According to r²SCAN, MgZn$_{2}$S$_{3}$ (space group P6$_{3}$mc, no. 186) has a ΔE$_{f}$ of -1.2 eV atom⁻¹.

According to PBEsol, K$_{4}$Au$_{4}$Se$_{3}$S (space group Pm, no. 6) has an orientationally averaged electronic relative permittivity ε$_{r}$,∞ of 4.563 and an isotropically averaged refractive index n(λ → ∞) of 2.136.

According to r²SCAN, In$_{3}$GaO$_{6}$ (space group R3, no. 146) has a V/N of 12 Å³/atom.

In experiments on unstrained GaN (P63mc), the thermal conductivity is 195 W/(m K) (300 K, handbook value). At the PET-OMat-S (machine-learned potential) level, zinc-blende GaN (space group F-43m) (+2% biaxial strain in the (110) plane) shows a lattice thermal conductivity at room temperature, averaged over x, y and z of 140.2 W m⁻¹ K⁻¹ and a mean κ$_{lat}$ of the monoisotopic crystal at room temperature of 190.1 W m⁻¹ K⁻¹.